First-principles data

CdIn2Se4 (Fmm2)
functional: PBE0@PBE
calculated band gap: 2.22 eV
expt.: CdIn2Se4 (α, P-42m): band gap 1.55 eV (indirect, photoconductivity)

Zn2SeTe (P3m1)
functional: GW (G0W0 from PBEsol)
calculated band gap: 1.29 eV
expt.: ZnSe0.5Te0.5 (alloy, F-43m): band gap 2.12 eV

MoSTe (R3m), +1.2% biaxial strain in the (0001) plane
functional: HSE06@PBE
calculated band gap: 0.70 eV

orthorhombic MgPb₂S₂Se (Imm2), ε_biax = +1.5% in the (100) plane
functional: HSE06 hybrid DFT
calculated band gap: 1.22 eV

rhombohedral Ba₃W₂O₉ (R3̄c)
functional: SCAN
calculated band gap: 3.86 eV

orthorhombic zinc silicon nitride (Pna2₁), uniaxial strain ∥ [010]: +3%, transverse dimensions constant
functional: PBE+D3(BJ)
calculated band gap: 3.38 eV

monoclinic Hf₆ZrN₇ (C2/m)
functional: RPBE
calculated band gap: 0.00 eV

rhombohedral AlBN₂ (R3m), at 5 GPa
functional: GW (G0W0 from PBE)
calculated band gap: 4.57 eV

SiC (P-6m2)
functional: HSE06@PBE
calculated band gap: 1.43 eV
expt.: SiC (phase not stated): band gap 2.3 eV (298 K, one of two polymorphs)

hexagonal Cs₂Zn₃N₂S (P6/mmm)
functional: HSE06@PBE
calculated band gap: 0.99 eV

trigonal K₃NaCr₂O₈ (P3̄m1), +3% [0001] uniaxial strain
functional: DFT-LDA
calculated band gap: 2.90 eV

tetragonal SnO₂ (tin dioxide) (P4₂/nmc)
functional: GW (G0W0 from PBEsol)
calculated band gap: 1.82 eV
expt.: SnO2 (P42/mnm): band gap 3.6 eV (300 K, optical)

orthorhombic VRuO₄ (Cmmm), ε_biax = +1% in the (001) plane
functional: DFT (PBE)
calculated band gap: 0.00 eV

rhombohedral Mg₂GeSiO₆ (R3), under biaxial strain of +2% in the (0001) plane, other dimensions fixed
functional: HSE06@PBE
calculated band gap: 5.97 eV

monoclinic Pt₂Ni₂SiGe₃ (Pm), ε_biax = +3% in the (010) plane
functional: LAK
calculated band gap: 0.00 eV

rhombohedral InGa₂AlO₆ (R3), -0.75% [11̄00] uniaxial strain
functional: HSE06@PBE
calculated band gap: 4.62 eV